DFT results

Compound  Space group  Case  lab value  Method  Remark  Result
Zr3Si3N8  Pm  -  -  MACE-MPA-0 (machine-learned potential)  -  lowest Γ-point phonon frequency excluding acoustic modes (imaginary reported as negative) 33.68 1/cm
Ge2 N2 O1  Cmc2_1, no. 36  +2% biaxial strain in the (100) plane  -  PET-MAD-S 1.6 (machine-learned potential)  -  strain energy E_s 6.339 meV per atom; mean in-plane stress (negative in compression) 3.773 GPa
Y2Ru3Fe3Si4  P2/m  -  -  PBEsol  -  calculated density 7.177 g/cm^3; mean distance to the closest neighbouring atom 2.456 Å; a 5.158 Å; unit cell dimension b 7.261 Å; c 5.296 Å; angle between the a and c axes of the conventional cell 117.4 deg
K1 La1 O4 Ti1  P4/nmm, no. 129  -1% biaxial strain in the (001) plane  unstrained K1 La1 O4 Ti1 (P4/nmm): band gap 4.09 eV (powder)  PBEsol  -  theoretical band gap 2.44 eV
Ba2 Co2 F2 O1 S2  I4/mmm, no. 139  -  -  PET-OMat-S (machine-learned potential)  without LO-TO splitting  highest-frequency Γ mode without LO–TO splitting 384 1/cm
PbFCl-type SrFCl  -  -  volume 19.74 Å³/atom (diffraction)  PBE  -  volume 20.6 Å³ per atom
C1 N1 Zr2  P4/mmm, no. 123  +3.6% shear strain between [110] and [001]  -  r²SCAN  -  mean distance to the closest neighbouring atom 2.294 Å; shortest N nearest-neighbour distance 2.290 Å; maximum first-shell bond length around nitrogen 2.376 Å
Ge1 Ni2 Zn1  Fm-3m, no. 225  at 6 GPa  -  r²SCAN  -  volume 11.4 Å³ per atom
YScAlN3  P3m1  -  -  PBEsol  -  volume 11.2 Å³ per atom
Ag1 Mo1  Cmmm, no. 65  +2% uniaxial strain along [001]  -  PBEsol  -  theoretical band gap 0.00 eV
Cd3 Pb1 S4  Cmmm, no. 65  -  -  BLYP  -  DOS within ~0.2 eV of E_F 0.088 states/eV per atom
Bi4 I1 O4 P1  C2/m, no. 12  -  -  r²SCAN  -  a 12.87 Å; unit cell dimension b 3.879 Å; c 8.310 Å; calculated density 8.732 g/cm^3; mean distance to the closest neighbouring atom 2.402 Å; angle between the a and c axes of the conventional cell 104.1 deg
Mo1 O8 Ta2 V1  Cm, no. 8  -0.5% biaxial strain in the (001) plane  -  revPBE  -  DOS within ~0.4 eV of E_F 0.283 states/eV per atom; spin polarization near the Fermi level 3.01 %; largest local magnetic moment (spin contribution) 1.998 μ_B
KScPb2O6  Amm2  at 10 GPa  -  PBE  -  volume 14.4 Å³ per atom
Ag2PbO2 (silver plumbite)  C2/c, no. 15  +1.5% biaxial strain in the (001) plane  -  PBE  -  strain energy E_s 0.806 meV per atom; mean in-plane stress (negative in compression) 0.597 GPa
C2 Na2 Pd1  P-3m1, no. 164  -1% biaxial strain in the (0001) plane  -  GLLB-SC  -  effective mass of electrons 0.31 m₀
L12 Ni3Fe  Pm-3m, no. 221  -  C44 124 GPa (298 K), ordered moment 2.97 μB (Cu3Au type (L1_2), for Fe, 298 K, neutron diffraction and magnetization); Ni3Fe (phase not stated): Debye temperature 400 K (calorimetric, approximate value, specific heat)  r²SCAN  -  c44 143.2 GPa; largest local magnetic moment (spin contribution) 3.168 μ_B; isotropic Poisson ratio (VRH) 0.288; isotropic aggregate V_P 6.259 km/s; polycrystalline transverse sound velocity 3.416 km/s; θ_D from elastic constants 512.3 K
PdNiSi  P-62m  -  -  PBE  -  volume 12.8 Å³ per atom
Pd3 Se5 Te1  P3m1, no. 156  -  -  LDA  -  DOS within ~0.2 eV of E_F 0.421 states/eV per atom
CoZnTe2  R3m  -  -  SevenNet-0 (machine-learned potential)  -  volume 26.3 Å³ per atom
SnSi3O8  Cmmm  +2.4% uniaxial strain along [100], other dimensions held  -  PBEsol  -  lowest Γ-point phonon frequency excluding acoustic modes (imaginary reported as negative) 182.0 1/cm; average electronic part of the relative permittivity 3.794; orientationally averaged refractive index in the long-wavelength limit 1.948
Ba1 I2 Na4 S2  P4/mmm, no. 123  -  -  PBEsol  -  volume 33.6 Å³ per atom
NaS (disodium disulfide)  F-43m, no. 216  -  -  PBE  -  DOS within ~0.2 eV of E_F 3.014 states/eV per atom; average v_F 1.169 10⁵ m/s; energy relative to the P63/mmc phase 757.6 meV per atom
Ge1 O4 Sn1  P2/c, no. 13  +2% biaxial strain in the (001) plane  -  SCAN  -  theoretical band gap 1.40 eV